ZrSi4C5 (P3m1) was studied in DFT-PBEsol, where its calculated density equals 3.832 g/cm^3, its average nearest-neighbor distance equals 1.914 Å, its lattice parameter a equals 3.165 Å, its c lattice constant equals 13.17 Å and its mean distance between the zirconium site and the 4 closest atoms equals 2.116 Å.
Within PET-OMAD-S (machine-learned potential), FeSi-type RuSi (P213) is found to have a B_0 of 203 GPa.
Within DFT-PBE, the cadmium zinc indium oxide CdZn2In2O6 (R3m) ((11-20)-plane biaxial strain: -1.6%) is found to have an average electron effective mass of 0.13 mₑ.
Within DFT-PBEsol, KLiBi2O6 (R32) (at 9 GPa) is found to have a (V − V_0)/V_0 of -7.328 %.
Na2MgHg intermetallic (P63/mmc) was studied in RPBE, where its volume equals 29.2 Å³/atom.
A two-dimensional crystal of BeSiCS was studied in PET-MAD-S 1.6 (machine-learned potential), where its formation energy from the elements equals 0.08 eV/atom.
cubic HfO2 (Fm-3m) was studied in SevenNet-0 (machine-learned potential) (remark: without LO-TO splitting), where its ω_max(Γ) equals 585 cm^-1. In the lab, HfO2 (P21/c) shows a highest zone-centre phonon of 773 cm⁻¹ (Raman scattering).
V6PtSi (Pm-3) (-0.75% biaxial strain in the (001) plane) was studied in PET-OMat-S (machine-learned potential), where its strain energy per atom equals 1.904 meV/atom and its average in-plane normal stress (+ tensile, − compressive) equals -3.134 GPa.
Within GW (G₀W₀@PBE), ZnSiN2 (R3m) ((0001)-plane biaxial strain: +1.5%, cell clamped out of plane) is found to have a calculated bandgap of 1.56 eV.
Within DFT (LDA), GeSb2Se2Te2 (R-3m) (remark: doubtful) is found to have an electronic DOS in a window of about ±0.2 eV centered on the Fermi energy of 0.082 states/eV per atom.
SiGe (I-4m2) was studied in DFT-r2SCAN, where its volume equals 16.9 Å³/atom.
α-MoSi2 (under 3 GPa) was studied in PET-OMAD-S (machine-learned potential), where its volume equals 13.1 Å³/atom. As measured, MoSi2 (I4/mmm) at ambient pressure has a volume of 13.42 Å³/atom (diffraction).
Within PET-MAD-S 1.6 (machine-learned potential), the iridium germanide Ir3Ge7 (Im-3m) (+0.5% [001] uniaxial strain) is found to have a strain energy per atom of 0.270 meV/atom and an axial stress under uniaxial loading (tensile positive) of 0.975 GPa.
Within PET-OMat-S (machine-learned potential), Pb3WO5BrCl (Cmcm) (-3% biaxial strain in the (010) plane) is found to have a strain energy per atom of 10.04 meV/atom and an average in-plane normal stress (+ tensile, − compressive) of -2.602 GPa.
Within DFT-r2SCAN, AgTaW2 (Cmm2) is found to have a formation energy from the elements of 0.24 eV/atom.
Within DFT-PBEsol, the indium gallium aluminum arsenide In2GaAlAs4 (Pmm2) ((010)-plane biaxial strain: +2.4%) is found to have a maximum first-shell bond length around gallium of 2.525 Å and a strain component in the direction normal to (010) of -1.435 %.
Pt3Ti3Ge2Si (C222) was studied in DFT-PBE, where its calculated bandgap equals 0.86 eV.
CH (P-3m1) (+3% shear strain between [11-20] and [1-100]) was studied in PBE+D3(BJ), where its calculated E_g (direct) equals 3.608 eV.
Within DFT-PBEsol, Sn3Sb2Te6 (C2/m) is found to have an electronic DOS in a window of about ±0.4 eV centered on the Fermi energy of 0.345 states/eV per atom.
GaAuGeSe4 (I-4) was studied in PET-OMat-S+D3(BJ) (machine-learned potential), where its elastic constant C44 equals 27.27 GPa.
the sodium manganese indium telluride NaMn2InTe4 (I-42m) was studied in PBE+U, where its largest local spin magnetic moment μ_spin equals 4.547 Bohr magnetons.
Within DFT-r2SCAN, the titanium iridium silicide Ti3IrSi4 (Pm) ((001)-plane biaxial strain: +0.5%) is found to have an electronic DOS in a window of about ±0.2 eV centered on the Fermi energy of 0.481 states/eV per atom, a strain energy per atom of 0.482 meV/atom and an average in-plane normal stress (+ tensile, − compressive) of 1.279 GPa.
MoNbSe3S (P3m1) ((0001)-plane biaxial strain: +1.5%) was studied in GFN1-xTB (tight binding), where its volume equals 18.7 Å³/atom.
HfZrN2 (P4/mmm) (-2% biaxial strain in the (001) plane) was studied in PET-MAD-S 1.6 (machine-learned potential), where its volume equals 11.5 Å³/atom.